DFT-r2SCAN gives intermetallic Th₂Ni₂Sn [Cmmm] a shear modulus G of 35 GPa and an elastic modulus (E) of 94 GPa.
DFT-PBE predicts that the aluminum chromium oxide Al₃CrO₆ [R3] has a shear modulus G of 134.1 GPa and an elastic modulus (E) of 336 GPa.
DFT-r2SCAN predicts that ScNiIr [Imma] has a shear modulus G of 79.4 GPa and an elastic modulus (E) of 210 GPa.
r2SCAN+rVV10 gives the thallium praseodymium mercury telluride TlPrHgTe₃ [Cmcm] a shear modulus G of 11 GPa and an elastic modulus (E) of 29 GPa.
DFT-PBE gives the tantalum osmium boride Ta₅OsB₄ [P4/m] a shear modulus G of 177 GPa and an elastic modulus (E) of 439 GPa.
DFT-PBE predicts that CeB₂C₂ [P4/mbm] has a shear modulus G of 124 GPa and an elastic modulus (E) of 296 GPa.
DFT-PBE gives the thulium cobalt scandium oxide TmCo₂ScO₆ [Pmc2₁] a shear modulus G of 97 GPa and an elastic modulus (E) of 251 GPa.
r2SCAN+rVV10 predicts that the cesium zinc sulfide Cs₂Zn₃S₄ [Ibam] has a shear modulus G of 21 GPa and an elastic modulus (E) of 52 GPa.
r2SCAN+rVV10 gives the rubidium iron telluride RbFe₂Te₃ [Cmcm] a shear modulus G of 10 GPa and an elastic modulus (E) of 26 GPa.
DFT-r2SCAN predicts that beta-chromium oxyhydroxide [Pmn2₁] has a shear modulus G of 114.6 GPa and an elastic modulus (E) of 284 GPa.
DFT-r2SCAN gives the uranium nickel ruthenium silicide UNiRuSi₂ [P4/nmm] a shear modulus G of 74.2 GPa and an elastic modulus (E) of 193 GPa.
DFT-r2SCAN gives intermetallic ScNi₄Al [F4̄3m] a shear modulus G of 68.1 GPa and an elastic modulus (E) of 181 GPa.
DFT-r2SCAN gives the calcium lanthanum gold germanide CaLaAu₂Ge₂ [P6̄m2] a shear modulus G of 39 GPa and an elastic modulus (E) of 99 GPa.
DFT-r2SCAN predicts that the vanadium molybdenum silicide VMo₂Si₆ [C222] has a shear modulus G of 169.6 GPa and an elastic modulus (E) of 401 GPa.
DFT-PBE predicts that NbSiAs [P4/nmm] has a shear modulus G of 101 GPa and an elastic modulus (E) of 247 GPa.
DFT-r2SCAN predicts that intermetallic MoCr₂Co₂Be₁₈ [Fd3̄m] has a shear modulus G of 128 GPa and an elastic modulus (E) of 297 GPa.
DFT-r2SCAN predicts that intermetallic VNi₄Be [P4/nmm] has a shear modulus G of 116 GPa and an elastic modulus (E) of 297 GPa.
DFT-r2SCAN gives LaNiGa [Pnma] a shear modulus G of 27 GPa and an elastic modulus (E) of 72 GPa.
DFT-r2SCAN gives ScNi2BeZn2 [P6/mmm] a shear modulus G of 46 GPa and an elastic modulus (E) of 122 GPa.
DFT-PBE gives Er2Si2O7 [C2/m] a shear modulus G of 64 GPa and an elastic modulus (E) of 166 GPa. In experiments on it, the Young's modulus is 182 GPa (beta (type C), ceramic, 300 K, nanoindentation).
r2SCAN+U predicts that iron(III) niobate [C2/m] has a shear modulus G of 61 GPa and an elastic modulus (E) of 165 GPa.
DFT-r2SCAN predicts that inverse Heusler Mn2NiGa [F-43m] has a shear modulus G of 35 GPa and an elastic modulus (E) of 95 GPa.
DFT-r2SCAN predicts that the manganese carbide Mn₄C [Pm3̄m] has a shear modulus G of 93.9 GPa and an elastic modulus (E) of 215 GPa.
DFT-r2SCAN predicts that TaOsSb [F-43m] has a shear modulus G of 83.8 GPa and an elastic modulus (E) of 221 GPa.